Calculated properties

Calculations on Cs2OsO2F4 (space group C2/m) with SevenNet-l3i5 (machine-learned potential) (remark: without LO-TO splitting) yield a highest zone-center phonon frequency of 894 cm⁻¹.

Calculations on BaPdZn2In (space group Imm2) (at 2 GPa) with DFT-PBEsol (remark: without LO-TO splitting) yield a highest zone-center phonon frequency of 193 cm⁻¹.

With PET-OMAD-S+D3(BJ) (machine-learned potential), we obtain for Zr2SnS5Se (space group No. 156) (under 2 GPa pressure) (remark: without LO-TO splitting) a highest zone-center phonon frequency of 362 cm⁻¹.

Calculations on barium disilicide (BaSi2) (space group No. 212) with SG4 (remark: without LO-TO splitting) yield a highest zone-center phonon frequency of 378 cm⁻¹. In experiments on BaSi2 (orthorhombic, Pnma), the highest zone-centre phonon is 486 cm⁻¹ (film, Raman microscopy).

Calculations on V2Fe (space group No. 164) (under 7.5 GPa pressure) with DFT-HSE06 (remark: without LO-TO splitting) yield a highest zone-center phonon frequency of 341 cm⁻¹.

Calculations on AgAuSn (space group No. 107) with SevenNet-0 (machine-learned potential) (remark: without LO-TO splitting) yield a highest zone-center phonon frequency of 121 cm⁻¹.

With DFT-PBEsol, we obtain for Zr4CuSnC2 (space group P-6m2) (remark: without LO-TO splitting) a highest zone-center phonon frequency of 555 cm⁻¹.

With DFT-r2SCAN, we obtain for CuGaCl4 (space group I-4) (remark: doubtful: it relaxed to a cell whose proportions differ from the given one's by over 8%; without LO-TO splitting) a highest zone-center phonon frequency of 357 cm⁻¹.

With DFT-PBEsol, we obtain for potassium nitrite (KNO2) (space group No. 5) (remark: without LO-TO splitting) a highest zone-center phonon frequency of 1334 cm⁻¹.

Calculations on Ta3Hg (space group No. 223) with DFT-PBEsol (remark: without LO-TO splitting) yield a highest zone-center phonon frequency of 207 cm⁻¹.

Calculations on Co2NbSi2 (space group No. 139) with HSE12s (remark: without LO-TO splitting) yield a highest zone-center phonon frequency of 563 cm⁻¹.

With SevenNet-l3i5 (machine-learned potential), we obtain for InGa3P2Sb2 (space group No. 6) (-4.5% uniaxial strain parallel to [100]) (remark: without LO-TO splitting) a highest zone-center phonon frequency of 324 cm⁻¹.